Computed values

[HSE06 hybrid DFT] Bi4S3Te3 [R3m]: theoretical bandgap energy = 0.54 eV [lab value: Bi2Te1.5S1.5 (alloy, R-3m): band gap 0.2 eV (ARPES at 10-80 K)]
[DFT (PBEsol)] CrNbTe4 (chromium niobium telluride), atomically thin sheet, strained +4% along both in-plane axes: theoretical bandgap energy = 0.00 eV
[DFT-LDA] WCr2Si6 (tungsten chromium silicide) [C222, #21] (remark: doubtful: the gap is so narrow that the bands may be crossed or inverted): theoretical bandgap energy = 0.13 eV
[GFN1-xTB (tight binding)] NbWS2Se2 [P-6m2], +2% biaxial strain in the (0001) plane, other dimensions held: theoretical bandgap energy = 0.00 eV
[PBE+D3] Sn2Ge3SiN8 [C2, #5]: theoretical bandgap energy = 1.17 eV
[PBE0@PBE] Si2N2O [Cmc21]: theoretical bandgap energy = 7.26 eV
[DFT (PBEsol)] monoclinic aluminum orthoniobate [C2/m, #12]: theoretical bandgap energy = 3.64 eV
[DFT-LDA] BiSbS3 [R3m, #160] (remark: doubtful: the gap is so narrow that the bands may be crossed or inverted): theoretical bandgap energy = 0.09 eV
[GFN1-xTB (tight binding)] TiSSe [P-3m1, #164] (remark: doubtful: it relaxed to a cell whose proportions differ from the given one's by over 8%): theoretical bandgap energy = 0.00 eV
[PBE0] ScPb2NbO6 (scandium lead niobium oxide) [Amm2, #38], biaxial ε_∥ = +2%, (001) plane: theoretical bandgap energy = 4.47 eV [lab value: unstrained ScPb2NbO6 (alloy, Pm-3m): band gap 3.2 eV (optical absorption edge)]
[r2SCAN0] ilmenite-type lithium metatantalate [R-3, #148]: theoretical bandgap energy = 7.19 eV [lab value: LiTaO3 (R3c): band gap 4.64 eV (optical absorption edge)]
[r2SCAN+D3(BJ)] WMoSe2Te2 [P-6m2, #187], biaxial ε_∥ = -2.25%, (0001) plane: theoretical bandgap energy = 0.67 eV
[PBE0] In3Sc2AlN6 (indium scandium aluminum nitride) [P31m, #157]: theoretical bandgap energy = 3.40 eV
[DFT (PBEsol)] NbRu3O8 (niobium ruthenium oxide) [Cmmm, #65], external pressure of 2 GPa: theoretical bandgap energy = 0.00 eV
[HSE06@PBE] MoTe2, sheet: theoretical bandgap energy = 1.49 eV
[r2SCAN meta-GGA] Pt2Pd4GeSi2 [Amm2]: theoretical bandgap energy = 0.00 eV